1. B32 LiIn: r²SCAN+D4 unit-cell edge length a 6.802 angstrom [experiment: a = 6.75 Å (NaTl type, measured at 300 K, corrected to 10 K for thermal expansion)]
2. cobalt diphosphide in P21/c, no. 14: r2SCAN atomic volume 13.0 Å^3/atom
3. intermetallic HfMo2 in Fd-3m, no. 227: SCAN heat of formation -0.14 eV/atom [experiment: formation enthalpy = -19.2 kJ/mol (powder, high-temperature direct synthesis calorimetry)]
4. bismuth telluroiodide in P3m1, no. 156: HSEsol unit-cell edge length a 4.329 angstrom, length of lattice vector c 6.940 angstrom [experiment: a = 4.31, c = 6.83 Å (CdI2 type (C6))]
5. lead bismuth selenide (Pb7Bi4Se13) in C2/m, no. 12: revPBE unit-cell edge length a 14.493 angstrom, b-axis lattice constant 4.323 angstrom, length of lattice vector c 24.547 angstrom, β 96.85 deg [experiment: a = 13.991, b = 4.262, c = 23.432 Å (300 K, on the paper's own axes)]
6. ICl in P21/c: r2SCAN unit-cell edge length a 12.528 angstrom, b-axis lattice constant 4.435 angstrom, length of lattice vector c 11.821 angstrom, β 114.58 deg
7. TaMn2 in P63/mmc: LDA heat of formation -0.22 eV/atom [experiment: formation enthalpy = -43.51 kJ/mol (C14 Laves, MgZn2-type, high-temperature direct synthesis calorimetry)]
8. Heusler Pd2MnSn: r²SCANh spin moment of manganese 4.35 μ_B [experiment: ordered moment = 4.23 μB (for Mn, magnetic and neutron diffraction study)]
9. brucite magnesium hydroxide in P-3m1, no. 164: optB88-vdW, Reuss's bound, as under hydrostatic pressure bulk modulus B 46 GPa [experiment: bulk modulus = 39.6 GPa (brucite (CdI2-type, trigonal), 300 K, synchrotron powder X-ray diffraction under pressure)]
10. pyrochlore ytterbium titanate: rev-vdW-DF2 net magnetization 0.18 Bohr magnetons per atom
11. demicheleite-(I) (bismuth sulfoiodide) in Pnma, no. 62: MS2 calculated Eg 2.09 eV [experiment: band gap = 1.63 eV (band-edge photoluminescence peak at room temperature)]
12. intermetallic HfAg in P4/nmm, no. 129: SCAN heat of formation -0.14 eV/atom
13. Ta2AlC MAX phase: PBE bulk modulus B 195 GPa [experiment: bulk modulus = 251 GPa (by compression in a diamond-anvil cell)]
14. zinc-blende AlAs in F-43m, on the r2SCAN structure: r²SCAN with independent particles and HSE06's gap ε∞ 8.08 [experiment: electronic permittivity = 8.16 (zincblende)]
15. erbium phosphate in I41/amd, no. 141: SCAN heat of formation -3.34 eV/atom [experiment: formation enthalpy = -1985 kJ/mol (powder, 298 K, oxide-melt drop solution calorimetry)]
16. Co2SiO4 in Pnma: r2SCAN unit-cell edge length a 10.230 angstrom, b-axis lattice constant 5.980 angstrom, length of lattice vector c 4.782 angstrom [experiment: a = 10.287, b = 5.989, c = 4.778 Å (55 K, diffraction, on the paper's own axes)]
17. NaCl-type yttrium monosulfide: vdW-DF3-opt2 unit-cell edge length a 5.493 angstrom [experiment: a = 5.49 Å]
18. skutterudite rhodium triarsenide: SCAN bulk modulus B 133 GPa [experiment: bulk modulus = 130 GPa (skutterudite)]
19. demicheleite-(Br) (bismuth sulfobromide): optB86b-vdW heat of formation -0.59 eV/atom [experiment: formation enthalpy = -168 kJ/mol, or -0.581 eV per atom (give or take 0.02, at 298 K, from decomposition pressures)]
20. 1T-vanadium diselenide: PBEsol (remark: the same as without the splitting, since it is a metal in PBEsol) highest zone-centre mode frequency (LO/TO splitting included) 362 cm-1
21. potassium magnesium carbonate in R-3m, no. 166: AM05 unit-cell edge length a 5.175 angstrom, length of lattice vector c 17.571 angstrom [experiment: a = 5.155, c = 17.31 Å (298 K, synchrotron powder XRD)]
22. thallium bismuth telluride in R-3m, no. 166, structure relaxed with r2SCAN+rVV10: GLLB-SC calculated direct band gap 0.85 eV
23. Na2In2SiS6 in Cc: B3LYP calculated direct band gap 3.57 eV [experiment: band gap = 3.27 eV (monoclinic)]
24. B1 potassium fluoride: optB88-vdW (remark: without LO-TO splitting) highest Γ-point phonon frequency 197 cm-1 [experiment: highest zone-centre phonon = 185.8 cm⁻¹]